First-principles data

Experimentally, unstrained AlN (P63mc) has a volume of 10.43 Å³/atom (diffraction). When B1 aluminum nitride ((001) biaxial strain, ε = -2.4%) is calculated with PBEsol, the atomic volume is 8.0 Å3/atom.
When rhombohedral perovskite BiAlO₃ is calculated with LDA, the formation energy from the elements is -2.29 eV atom⁻¹.
We ran optB88-vdW on MnAg2 in P4/nmm (on the lattice of TiAg2) and found that its DOS near E_F (about ±0.2 eV) is 0.448 states/eV per atom, its spin polarization near the Fermi level is -10.51 % and its largest local spin magnetic moment μ_spin is 3.374 μ_B.
When Ag2 In2 Mg1 Sr1 in No. 164 is calculated with PBEsol, the formation energy from the elements is -0.30 eV atom⁻¹.
When Al2 Ca1 Ge2 in No. 164 (cell parameters taken from YAl₂Ge₂) is calculated with PBEsol (remark: without LO-TO splitting), the highest phonon wavenumber at q = 0 (without LO–TO splitting) is 303 cm^-1.
When Au6In in P4/mmm is calculated with PBEsol (remark: without LO-TO splitting), the highest phonon wavenumber at q = 0 (without LO–TO splitting) is 153 cm^-1.
When SrTaF7 in P21/m is calculated with HSE06+BSE, the binding energy of the lowest Q = 0 exciton is 3.043 eV, the optical gap (lowest bright exciton) is 6.451 eV and the n(589 nm) with excitonic effects is 1.615.
We ran AM05 on hcp magnesium in No. 194 ([112̄0] axis strained uniaxially by -3.6%) (remark: doubtful) and found that its strain energy is 4.483 meV per atom.